DFT results

B13C2 [R-3m], +0.75% biaxial strain in the (10-10) plane / DFT (PBEsol) / density of states N(E) averaged over approximately EF ± 0.4 eV: 0.208 states/eV per atom
ZrMoTi2O8 [C222] / DFT (PBEsol) / density of states N(E) averaged over approximately EF ± 0.4 eV: 0.383 states/eV per atom / degree of spin polarisation around EF: 65.06 % / maximum local spin moment: 1.223 μ_B
hafnium cobalt germanide Hf4Co7Ge6 [Im-3m], under biaxial strain of +0.75% in the (110) plane / DFT (PBE) / density of states N(E) averaged over approximately EF ± 0.4 eV: 0.487 states/eV per atom / strain energy per atom: 1.453 meV/atom
iron gold oxide Fe3Au3O8 [R32], under biaxial strain of -1% in the (0001) plane / DFT (PBEsol) / density of states N(E) averaged over approximately EF ± 0.4 eV: 0.591 states/eV per atom / degree of spin polarisation around EF: -56.40 % / maximum local spin moment: 2.418 μ_B
Al2B4N5P [Cm] / DFT (PBEsol) / density of states N(E) averaged over approximately EF ± 0.4 eV: 0.090 states/eV per atom
Fe-Co-Pt-Cu compound Fe5Co6Pt2Cu [P4mm] / DFT (PBE) / density of states N(E) averaged over approximately EF ± 0.4 eV: 0.742 states/eV per atom / degree of spin polarisation around EF: -53.06 % / maximum local spin moment: 2.711 μ_B
manganese nickel oxide MnNiO2 [P2/m] / DFT (PBE) / density of states N(E) averaged over approximately EF ± 0.4 eV: 0.790 states/eV per atom / maximum local spin moment: 4.217 μ_B
hafnium tantalum nitride HfTaN2 [Amm2] / DFT (PBEsol) / density of states N(E) averaged over approximately EF ± 0.4 eV: 0.317 states/eV per atom
Mn-Co-Ni compound MnCoNi [I4mm] / r2SCAN meta-GGA / density of states N(E) averaged over approximately EF ± 0.4 eV: 1.032 states/eV per atom / maximum local spin moment: 3.094 μ_B
Zr4Al3C6 [P63/mmc], +3% uniaxial strain along [0001] / DFT (PBEsol) / density of states N(E) averaged over approximately EF ± 0.4 eV: 0.103 states/eV per atom / strain energy per atom: 10.99 meV/atom / axial stress under uniaxial loading (tensile positive): 9.728 GPa
tantalum bismuth vanadium oxide TaBi2VO10 [Amm2] / DFT (PBEsol) (remark: doubtful) / density of states N(E) averaged over approximately EF ± 0.4 eV: 0.134 states/eV per atom
hafnium titanium niobium nitride Hf3TiNb2N6 [C2/m], under uniaxial strain of +3% in the [001] direction / DFT (PBE) / density of states N(E) averaged over approximately EF ± 0.4 eV: 0.374 states/eV per atom / strain energy per atom: 10.20 meV/atom / axial stress under uniaxial loading (tensile positive): 9.739 GPa
lithium iron cobalt selenide Li4Fe3CoSe8 [R-3m] / vdW-DF-C09 / density of states N(E) averaged over approximately EF ± 0.4 eV: 0.667 states/eV per atom / degree of spin polarisation around EF: -67.19 % / maximum local spin moment: 1.040 μ_B
tantalum niobium bismuth oxide TaNbBi2O10 [Pm] / DFT-LDA / density of states N(E) averaged over approximately EF ± 0.4 eV: 0.195 states/eV per atom
NbSi5C3Ge3 [P3m1] / DFT (PBE) / density of states N(E) averaged over approximately EF ± 0.4 eV: 0.290 states/eV per atom
Sn8SSe5Te2 [Pm], in the Ge8SSe5Te2 lattice / DFT-LDA / density of states N(E) averaged over approximately EF ± 0.4 eV: 0.102 states/eV per atom
strontium ruthenium oxide SrRuO3 [Imma] / DFT (PBEsol) / density of states N(E) averaged over approximately EF ± 0.4 eV: 0.532 states/eV per atom / degree of spin polarisation around EF: -20.98 % / maximum local spin moment: 0.942 μ_B [experiment: SrRuO3 (Pnma): ordered moment 1.4 μB (for Ru, neutron powder diffraction)]
Cu4SnSiO8 [P2/m] / DFT (PBE) / density of states N(E) averaged over approximately EF ± 0.4 eV: 0.542 states/eV per atom
titanium niobium molybdenum sulfide Ti2NbMoS8 [C2/m], under biaxial strain of +0.5% in the (100) plane / DFT (PBEsol) / density of states N(E) averaged over approximately EF ± 0.4 eV: 0.479 states/eV per atom / strain energy per atom: 0.166 meV/atom / average in-plane stress (σxx + σyy)/2 (tensile > 0): 0.528 GPa
cobalt nickel silicide CoNi3Si8 [Pmmm] / DFT (PBE) / density of states N(E) averaged over approximately EF ± 0.4 eV: 0.210 states/eV per atom
AuInTe2 [P-6m2] / DFT-LDA / density of states N(E) averaged over approximately EF ± 0.4 eV: 0.492 states/eV per atom
Nb2CN [P4/mmm] / DFT-LDA (remark: doubtful) / density of states N(E) averaged over approximately EF ± 0.4 eV: 0.473 states/eV per atom
lanthanum yttrium vanadium oxide LaYV2O6 [Pmn21], +3% shear, axes [001] and [100] / DFT (PBEsol) / density of states N(E) averaged over approximately EF ± 0.4 eV: 0.482 states/eV per atom / degree of spin polarisation around EF: 94.05 % / maximum local spin moment: 1.748 μ_B / strain energy per atom: 2.359 meV/atom / shear stress component: 2.207 GPa
niobium tungsten sulfide NbW3S8 [P-6m2], under uniaxial strain of +1% in the [0001] direction / PBE+D3(BJ) / density of states N(E) averaged over approximately EF ± 0.4 eV: 0.189 states/eV per atom / strain energy per atom: 0.263 meV/atom / axial stress under uniaxial loading (tensile positive): 0.649 GPa
thiospinel CuIr2S4 [Fd-3m] / DFT-LDA (remark: doubtful) / density of states N(E) averaged over approximately EF ± 0.4 eV: 0.458 states/eV per atom
Ti-Ta-Co compound Ti3TaCo8 [R3m] / revPBE / density of states N(E) averaged over approximately EF ± 0.4 eV: 1.383 states/eV per atom / degree of spin polarisation around EF: -10.00 % / maximum local spin moment: 0.357 μ_B
CoPt2Ni3Si6 [P4mm], +1% biaxial strain in the (001) plane / PW91 / density of states N(E) averaged over approximately EF ± 0.4 eV: 0.278 states/eV per atom
Au-Cu-In-Sn compound Au2CuIn3Sn6 [P3m1], under biaxial strain of -0.8% in the (0001) plane / BLYP / density of states N(E) averaged over approximately EF ± 0.4 eV: 0.444 states/eV per atom
Fe-Pd-Pt compound FePd2Pt [Fmmm], ferromagnetic order / DFT (PBE) / density of states N(E) averaged over approximately EF ± 0.4 eV: 0.934 states/eV per atom / degree of spin polarisation around EF: -24.58 % / maximum local spin moment: 3.208 μ_B
hafnium zirconium titanium nitride Hf2ZrTi3N6 [Cm], biaxially strained by +2% in the (001) plane, cell otherwise fixed / DFT (PBEsol) / density of states N(E) averaged over approximately EF ± 0.4 eV: 0.378 states/eV per atom / strain energy per atom: 15.79 meV/atom / average in-plane stress (σxx + σyy)/2 (tensile > 0): 11.72 GPa
iridium nickel silicide IrNi3Si8 [P4/mmm] / r2SCAN meta-GGA / density of states N(E) averaged over approximately EF ± 0.4 eV: 0.180 states/eV per atom
cobalt sulfide Co9S8 [Fm-3m], under uniaxial strain of -1% in the [001] direction / r2SCAN meta-GGA / density of states N(E) averaged over approximately EF ± 0.4 eV: 0.407 states/eV per atom / strain energy per atom: 0.954 meV/atom / axial stress under uniaxial loading (tensile positive): -2.144 GPa